Simulation summary

With BLYP, we obtain for trigonal V6TeSe (space group P3, trigonal) (at 12 gigapascals) a calculated energy gap of 0.00 eV. With HSEsol, we obtain for orthorhombic Ca2SiSe4 (space group Cmmm, orthorhombic) a calculated lowest direct band-gap energy E_dir of 0.798 eV and a median energy of optical excitations of 6.143 eV. Calculations on tetragonal La2CrAlO6 (space group P4/mmm, tetragonal) with DFT (r2SCAN) (remark: not the ground state) yield an a-axis lattice constant of 5.409 Å, a unit cell dimension c of 3.845 Å, a mass density of 6.682 g/cm3 and an average distance from each atom to its closest neighbor of 2.055 Å. Calculations on a free-standing 2D crystal of Hf3S4Se2 with DFT (PBEsol) yield a hole conductivity effective mass (directional harmonic mean) of 0.184 m0. Calculations on tetragonal Ta3Ni4 (space group I4/mmm, tetragonal) ((110)-plane biaxial strain: -0.8%) with hybrid DFT (HSE06) yield an electronic density of states near the Fermi level (within about 0.2 eV) of 0.342 states/eV per atom. Calculations on rhombohedral Cd5Hg3Se6Te2 (space group R3m, rhombohedral) with DFT (r2SCAN) yield a cell volume per atom of 30.6 Å³ per atom. With DFT (PBEsol), we obtain for tetragonal NiPd5Si3 (space group I-4m2, tetragonal) an electronic density of states near the Fermi level (within about 0.2 eV) of 0.492 states/eV per atom, a C11 of 253.4 GPa, a C12 of 142.5 GPa, a C13 of 144.3 GPa, a C33 of 266.1 GPa and a C44 of 45.49 GPa. With SevenNet-0 (machine-learned potential), we obtain for Hg2Mg3S4Se (space group R3m) a VRH shear modulus G of 14.30 GPa, an isotropic Young's modulus in the Voigt–Reuss–Hill (VRH) scheme of 39.05 GPa, a C11 of 72.45 GPa, a C12 of 38.84 GPa, a C13 of 32.37 GPa and a C33 of 83.68 GPa. Calculations on DyFe3B2 (space group P6/mmm) (+4.5% shear strain between [11-20] and [0001]) with PBEsol+DMFT yield a largest paramagnetic-state d-shell local moment at long times of 0.581 Bohr magnetons, a maximum short-time (τ = 0) d-shell moment of 1.790 Bohr magnetons and a quasiparticle mass enhancement of 1.773. Calculations on tetragonal BaLaO (space group P4/nmm, tetragonal) with DFT (r2SCAN) yield an electronic density of states near the Fermi level (within about 0.2 eV) of 1.159 states/eV per atom. Calculations on Pb3SSeTe (space group P3m1) with DFT (PBEsol) yield a VRH shear modulus G of 29.56 GPa, an isotropic Young's modulus in the Voigt–Reuss–Hill (VRH) scheme of 74.61 GPa, a Poisson's ratio (Voigt–Reuss–Hill average) of 0.262, an aggregate compressional wave velocity V_P of 3.343 km s⁻¹ and a transverse acoustic velocity v_T in polycrystalline form of 1.898 km s⁻¹. Calculations on Sr2MgPd4Sb3 (space group P-4m2) with v2-sregTM yield an electronic density of states near the Fermi level (within about 0.2 eV) of 0.414 states/eV per atom. With PBEsol+D3, we obtain for tetragonal Cs3H2F (space group I4/mmm, tetragonal) (remark: without LO-TO splitting) a highest Γ-point phonon frequency of 623 cm-1. Calculations on FeB-type HfSi with DFT (r2SCAN) yield a cell volume per atom of 16.9 Å³ per atom. Experimentally, it has a volume of 16.97 Å³/atom (diffraction). Calculations on cubic Cs2TlAlCl6 (space group Fm-3m, cubic) with hybrid DFT (HSE06) yield an electron effective mass m* of 0.45 m0. Calculations on orthorhombic CuPtNi2Al2 (space group Amm2, orthorhombic) (uniaxially strained by +0.8% along [001]) with SCAN+rVV10 yield an electronic density of states near the Fermi level (within about 0.2 eV) of 0.407 states/eV per atom. With DFT (r2SCAN), we obtain for Mg5HgS4Se2 (space group P3m1) a hole conductivity effective mass (directional harmonic mean) of 0.526 m0 and a median energy of optical excitations of 6.800 eV. Calculations on orthorhombic Mn3B4 (space group Immm, orthorhombic) ((010)-plane biaxial strain: +2%) with rMS-RPBEl yield a total magnetic moment per atom of 0.90 Bohr magnetons per atom. With M06-SX, we obtain for Rb2AuBr7 (space group I4/mmm) an electron effective mass m* of 0.47 m0. With DFT (PBEsol), we obtain for rhombohedral B2PAs (space group R3m, rhombohedral) ((10-10)-plane biaxial strain: +1.2%) a hole conductivity effective mass (directional harmonic mean) of 0.256 m0, a strain energy of 4.242 meV/atom and a mean biaxial stress (tension positive) of 4.507 GPa. With DFT (PBEsol), we obtain for orthorhombic In3BN4 (space group Imm2, orthorhombic) a cell volume per atom of 13.3 Å³ per atom. With HSE06+D3(BJ), we obtain for In2Sb2Se3Te3 (space group P2/m) an electronic density of states near the Fermi level (within about 0.2 eV) of 0.231 states/eV per atom. Calculations on orthorhombic C2H6IAs (space group Pbca, orthorhombic) (in the C2H6ISb lattice) with DD-PBE0+SOC yield a calculated lowest direct band-gap energy E_dir of 5.175 eV. Calculations on BaEu2Cu6Al3 (space group C2/m) (+1.2% biaxial strain in the (010) plane) with PET-OMat-S (machine-learned potential) yield a strain energy of 2.043 meV/atom and a mean biaxial stress (tension positive) of 1.227 GPa.